First-principles data

AlGa₅N₆ in R3, No. 146, -0.8% (0001) biaxial strain
functional: r2SCAN+rVV10
volume: 11.1 Å³ per atom

ordered Ca₀.₅Sr₀.₅RuO₃ in Amm2, No. 38
functional: MACE-MPA-0 (machine-learned potential)
volume: 12.0 Å³ per atom

vacancy-ordered double perovskite Cs2PbCl6 in Fm-3m
functional: PW91
volume: 35.1 Å³ per atom
observed: volume = 31.39 Å³/atom (diffraction)

ordered K₀.₅Na₀.₅Co₂Se₂ in C2/m, No. 12, -0.75% (001) biaxial strain
functional: PBE
volume: 19.0 Å³ per atom

ordered GaP₀.₅As₀.₅ in P3m1, No. 156
functional: LDA
volume: 20.8 Å³ per atom

γ-iron(II) orthosilicate in Fd3̄m, No. 227
functional: PET-OMat-S (machine-learned potential)
volume: 10.3 Å³ per atom
observed: volume = 9.98 Å³/atom (293 K, diffraction)

ZrTaS₄ in P2/m, No. 10
functional: PBE+D3(BJ)
volume: 19.9 Å³ per atom

PbGaY in P6̄2m, No. 189
functional: PET-OMAD-S (machine-learned potential)
volume: 24.1 Å³ per atom

SnPbSTe in R3m, No. 160
functional: PBEsol
volume: 28.2 Å³ per atom

Li₂H₆SeSO₁₀ in P1, No. 1, +1.6% (010) biaxial strain
functional: PBEsol
volume: 10.1 Å³ per atom

Al₂GaScO₆ in R3, No. 146, +4.5% (0001) biaxial strain
functional: PBEsol
volume: 10.2 Å³ per atom

Al₃PAs₂ in I4̄m2, No. 119
functional: PBE+D3(BJ)
volume: 21.9 Å³ per atom

SnWO5 in Pmc21, +3% biaxial strain in the (100) plane
functional: PBE
volume: 17.6 Å³ per atom

InGa3AlP5 in R3m
functional: r2SCAN
volume: 21.3 Å³ per atom

ordered Ca₀.₅Sr₀.₅TiO₃ in Pmm2, No. 25, +1.5% uniaxial strain parallel to [100]
functional: r2SCAN
volume: 11.9 Å³ per atom

MoRb₂Cl₆ in Fm3̄m, No. 225
functional: PBE
volume: 30.1 Å³ per atom

ordered Ta₁.₅Nb₀.₅O₅ in Pmm2, No. 25, +1.5% (001) biaxial strain
functional: PET-MAD-S 1.6 (machine-learned potential)
volume: 12.7 Å³ per atom

SnMo₂TiS₈ in C2/m, No. 12, +1.5% uniaxial strain parallel to [100]
functional: MACE-MPA-0 (machine-learned potential)
volume: 20.8 Å³ per atom

W₂F₅ in Imma, No. 74
functional: PBE
remark: doubtful: the cells may be in different spin or electronic states, so their differences needn't come from the stated change
volume: 18.3 Å³ per atom

α-elemental chromium
functional: PBEsol
volume: 11.2 Å³ per atom
observed: volume = 11.99 Å³/atom (diffraction)

MgSr₂Ge₂O₇ in P4̄2₁m, No. 113
functional: rigid-ion Morse (force field)
volume: 15.7 Å³ per atom

CuSn5O6 in P4mm
functional: LDA
volume: 16.0 Å³ per atom

RhMn₃N in Pm3̄m, No. 221, +2.4% (001) biaxial strain
functional: PBEsol
remark: doubtful
volume: 10.5 Å³ per atom

W₃Ta in Ama2, No. 40
functional: PBEsol
volume: 16.3 Å³ per atom